Calculated properties

## InTaO3 (C2/m, monoclinic)
r²SCAN results
ρ: 6.72 g/cm^3
energy above the convex hull of competing phases: 79 meV/atom
cohesive energy: 6.19 eV atom⁻¹

## ZnZr(BO3)2 (R-3)
HSE results
average volume per atom: 10 Å^3/atom

## S3O8 (P1, triclinic)
r2SCAN+rVV10 results
E_ST (hole): 1.18 eV
hole polaron level depth (ε_pol − E_VBM): 2.96 eV

## Ta7WSi16 (F222, orthorhombic), (315) slab
r²SCAN results
γ_surf: 2.0 J/m²

## Ba2La5As4S3 (I4/mmm, tetragonal)
r²SCAN results
average volume per atom: 30 Å^3/atom

## LiY2AgTe4 (P-4, tetragonal)
DD-RSH-CAM with spin-orbit coupling results
computed band gap E_g: 1.4 eV

## Pt5InSi (P4/mmm)
r²SCAN results
heat of formation: -0.5 eV atom⁻¹

## NaTa3N4 (P-3m1, trigonal)
r2SCAN+rVV10 results
total magnetic moment per atom: 0.0 μB/atom

## BeZnSi2P4 (Pc, monoclinic)
HSE results
computed minimum direct band gap: 2.18 eV
ρ: 2.96 g/cm^3
energy above the convex hull of competing phases: 18 meV/atom

## orthorhombic monopotassium phosphate
r²SCAN results
E_ST (hole): 1.71 eV
hole polaron level depth (ε_pol − E_VBM): 3.77 eV

## BiCuI4 (P4122)
r²SCAN results
average volume per atom: 39 Å^3/atom

## CuZr2(AsO4)3 (R-3c, rhombohedral)
HSE results
computed band gap E_g: 3.4 eV

## Na6MgCd8Al8P16 (P1, triclinic)
r²SCAN results
ρ: 3.55 g/cm^3
energy above the convex hull of competing phases: 31 meV/atom
cohesive energy: 3.09 eV atom⁻¹

## Li4Zn2GaAsS8 (C2, monoclinic)
r2SCAN+rVV10 results
total magnetic moment per atom: 0.0 μB/atom

## MgNiIn4Al4F30 (P-1), (001) surface
HSE06, as a correction to r2SCAN+rVV10 results
remark: about 0.5 eV less on a face of like energy; a learned potential puts a cut that couldn't be used 0.09 J/m² lower
HSE06 ionization potential: 12.36 eV
EA (HSE06): 8.44 eV

## hexagonal barium aluminum oxide (P6_3, hexagonal)
r²SCAN results
heat of formation: -3.3 eV atom⁻¹
experiment: BaAl2O4 (hexagonal, P63): formation enthalpy -2324.2 kJ/mol (298 K)

## 1T-titanium disulphide (P-3m1, trigonal)
optB86b-vdW results
heat of formation: -1.4 eV atom⁻¹
experiment: formation enthalpy -407 kJ/mol (powder, thermochemical tables of Kubaschewski et al.)

## Li4Ca3Si2N6 (C2/m, monoclinic)
r²SCAN results
ρ: 2.86 g/cm^3
cohesive energy: 4.53 eV atom⁻¹

## anhydrite (anhydrous calcium sulfate) (Cmcm, orthorhombic), (010) slab
r²SCAN results
γ_surf: 0.5 J/m²

## sodium tetratitanate (Na2Ti4O9) (P-3c1, trigonal)
r²SCAN results
average volume per atom: 11 Å^3/atom

## stannite-type Cu2HgGeTe4
r²SCAN results
K_0: 51 GPa

## Mg6Nb5O17(PO4) (Pc, monoclinic)
r2SCANh results
computed band gap E_g: 5.3 eV

## garnet-type Ca3Zn3Te2O12
HSE results
computed minimum direct band gap: 4.30 eV
ρ: 5.07 g/cm^3
energy above the convex hull of competing phases: -53 meV/atom

## ordered In0.5Ga0.5S (Pmn2_1, orthorhombic)
r2SCAN+rVV10 results
shallow-acceptor binding energy (hydrogenic effective-mass model): 53.7 meV
effective Bohr radius of a hydrogenic acceptor: 9.7 angstrom
ionisation energy of a hydrogen-like donor: 34.1 meV
orbit radius of a donor electron in the hydrogenic model: 15.1 angstrom
static dielectric constant for point-charge screening: 13.7